First-principles data

| Compound | Symmetry | Case | Theory | Remark | Result | expt. |
|---|---|---|---|---|---|---|
| ilmenite TiMgO3 | - | - | HSE06 | - | maximum phonon frequency at Γ with the non-analytical term correction 830 1/cm | - |
| intermetallic FeGa3 | P42/mnm | - | revTPSS | - | E_form -0.25 eV/atom | formation enthalpy -99.2 kJ/mol (powder, 298 K, direct synthesis calorimetry) |
| FeSi-type AlPt | - | - | optB86b-vdW | - | average volume per atom 14.7 Å³ per atom | - |
| thallium tantalum sulfide (Tl3TaS4) | I-43m | on the r2SCAN+rVV10 structure | G0W0 from r2SCAN | - | computed E_g (direct) 3.71 eV | band gap 2.7 eV (optical absorption edge) |
| niobium fluoride (NbF5) | C2/m | - | HSEsol | it relaxed far from the starting structure | average volume per atom 17.4 Å³ per atom | volume 14.72 Å³/atom (diffraction) |
| chalcopyrite ZnGeP2 | I-42d | - | PBE0 | without LO-TO splitting | highest optical phonon frequency at Γ 406 1/cm | highest zone-centre phonon 399 cm⁻¹ (optical phonon spectroscopy) |
| rock-salt CoO | - | - | AM05 | - | spin magnetic moment of Co 2.25 μ_B | ordered moment 3.8 μB (for Co, bulk) |
| palladium selenide (PdSe) | P42/mbc | - | HSE06 | - | computed E_g (direct) 1.02 eV | - |